| compound | symmetry | case | measured | functional | remark | result |
|---|---|---|---|---|---|---|
| Zn2Te3O8 | C2/c | - | - | r2SCAN meta-GGA | - | density 5.54 g/cm³; energy above competing phases -16 meV/atom; cohesive energy 3.77 eV/atom |
| AcAu4Zn6 | P-6m2 | - | - | r2SCAN meta-GGA | - | density 11.54 g/cm³; energy above competing phases -16 meV/atom; cohesive energy 2.77 eV/atom; states at Fermi level 0.39 per eV per atom |
| Na2C2O4 | P21/c | - | - | HSE06 hybrid DFT | - | theoretical least direct gap 5.14 eV |
| Mg2HgTe3 | Cc | - | - | r2SCAN meta-GGA | - | density 5.10 g/cm³; energy above competing phases 11 meV/atom; cohesive energy 2.55 eV/atom |
| KNa2GdBr6 | R3 | - | - | HSE06 hybrid DFT | - | theoretical band gap 5.55 eV |
| ordered Hf₂.₅Zr₀.₅N₂ | C2/m | - | - | r2SCAN+rVV10 | - | volume 13.9 Å³/atom |
| Zr₃₁VN₃₂ | Pm-3m | - | - | r2SCAN meta-GGA | - | shear modulus 160 GPa; Young's modulus 399 GPa |
| ErMo6S8 | R-3 | - | - | r2SCAN meta-GGA | - | volume 18.1 Å³/atom |
| beta-SnB₄O₇ | - | - | - | an optimally tuned hybrid (PBE-based) | - | tuned share of exact exchange at short range 46.1 %; spread of the Wannier function that it's tuned on 1.76 Å² |
| LaSnO | P4/nmm | (001) surface, slab: large | - | learned potential, on a structure that it relaxed and DFT didn't | - | adsorption energy of H by a learned potential, on a structure that it relaxed and DFT didn't -0.85 eV |
| Mg2Ge3O8 | C2/m | - | - | HSE06 hybrid DFT | - | formation energy -2.06 eV/atom |
| RhAl2 | Fm-3m | - | - | r2SCAN meta-GGA | - | volume 16.5 Å³/atom |
| TiMoN₂ | P4/mmm | - | - | r2SCAN meta-GGA | - | magnetic moment 0.00 μB/atom |
| Li₂Ca₃Zn₂P₄ | C2/m | - | - | r2SCAN+rVV10 | - | formation energy -0.98 eV/atom |
| ordered Mn₃Ge₀.₅Si₀.₅ | P4/mmm | double counting: fixed, kelvin: 600 | - | r2SCAN+DMFT at 600 K with a fixed double counting | - | magnetic ions' share of the states at the poorer edge of the gap by DMFT, taken as 0 if there is no gap or a wide band sets it 0.00 % |
| Cr₁₁Si₂₄Sb | F222 | - | - | r2SCANh | - | formation energy 0.11 eV/atom |
| WRu₃Si₂ | P4/mmm | - | - | r2SCAN meta-GGA | - | density 11.50 g/cm³; energy above competing phases -5 meV/atom; cohesive energy 6.50 eV/atom; states at Fermi level 0.35 per eV per atom |
| AgInTeSe | I2₁2₁2₁ | - | - | HSEsol | - | magnetic moment 0.00 μB/atom |
| ThMn₃Al₂ | Cmmm | - | - | r2SCAN meta-GGA | - | magnetic moment 0.57 μB/atom |
| Zr₇Co₃ | P6₃mc | - | - | r2SCAN meta-GGA | - | shear modulus 33 GPa; Young's modulus 90 GPa |
| Gd2Co7-type Pr₂Ni₇ | - | - | - | r2SCAN meta-GGA | 4f levels left out | theoretical band gap 0.00 eV |
| InSb₃Se₆ | R3m | - | - | HSE06+D3 | - | theoretical band gap 0.36 eV |
| Sc₄Ni₃Rh | Pmmm | (001) surface, no spin | - | r2SCAN meta-GGA | - | surface energy 1.47 J/m2 |
| LaSnSbO₆ | P312 | - | - | r2SCAN meta-GGA | - | magnetic moment 0.00 μB/atom |
| TlGe₃SbTe₅ | R3m | - | - | G0W0 with the Wannier-Mott model (from r2SCAN) | with the binding by the Wannier-Mott model | energy of the lowest direct exciton by G0W0 and the Bethe-Salpeter equation 0.79 eV |
| anti-Ruddlesden–Popper Ca₄As₂O | I4/mmm | - | - | r2SCAN meta-GGA | - | volume 22.6 Å³/atom |
| HgAs₂ | P-3m1 | - | - | r2SCAN+D4 | - | shear modulus 11 GPa; Young's modulus 29 GPa |
| wolframite InTaO₄ | P2/c | - | - | HSE06 hybrid DFT | - | magnetic moment 0.00 μB/atom |
| chalcopyrite AgAlS2 | I-42d | - | band gap 3.13 eV (single crystal, room-temperature gap) | G0W0 with spin-orbit coupling | - | theoretical band gap 3.43 eV |
| stannite CuZn2InS4 | I-42m | Co on In's site | - | r2SCAN, against HSE06's band edges | - | defect's acceptor level, above the valence-band top 0.74 eV; defect's deepest level, from the nearer band edge 0.74 eV; peak of the defect's emission 1.18 eV; defect's classical barrier to capture 2.69 eV |
| Ge₂As₂Te₅ | P-3m1 | (0001) surface | - | r2SCAN+rVV10 | - | surface energy 0.17 J/m2 |
| Sn(CO3)2 | R-3 | - | - | HSE06 hybrid DFT | - | theoretical band gap 5.07 eV |